compound	space group	system	functional	remark	result	expt.
zinc-blende GaN	F-43m	T = 300 K	DFT-r2SCAN	-	lattice thermal conductivity 220 W/(m K); isotopically pure lattice thermal conductivity 320 W/(m K); lattice thermal conductivity in 100 nm grains 67 W/(m K); lattice thermal diffusivity 88 mm²/s; isochoric heat capacity 2.56 MJ/(m³ K); heat capacity weighted anharmonic linewidth percent of frequency 0.16	GaN (P63mc): thermal conductivity 230 W/(m K) (295 K)
NaCl-type MnN	-	T = 600 K	DFT-r2SCAN	metallic, and in good metals electrons carry most of the heat; the lattice part leaves out scattering by electrons, so may be too high	lattice thermal conductivity 12 W/(m K); isotopically pure lattice thermal conductivity 12 W/(m K); lattice thermal conductivity in 100 nm grains 8.9 W/(m K); lattice thermal diffusivity 2.8 mm²/s; isochoric heat capacity 4.27 MJ/(m³ K); heat capacity weighted anharmonic linewidth percent of frequency 3.3	-
orthorhombic TiDy2O5	-	T = 600 K	DFT-r2SCAN	-	lattice thermal conductivity 3.9 W/(m K); isotopically pure lattice thermal conductivity 3.9 W/(m K); lattice thermal conductivity in 100 nm grains 2.9 W/(m K); lattice thermal diffusivity 1.4 mm²/s; isochoric heat capacity 2.88 MJ/(m³ K); heat capacity weighted anharmonic linewidth percent of frequency 4.6	-
HfRhCa2O6	P21/c	T = 300 K	DFT-r2SCAN	-	lattice thermal conductivity (a) 5.4 W/(m K); lattice thermal conductivity (b) 5.5 W/(m K); lattice thermal conductivity (c) 5.9 W/(m K)	-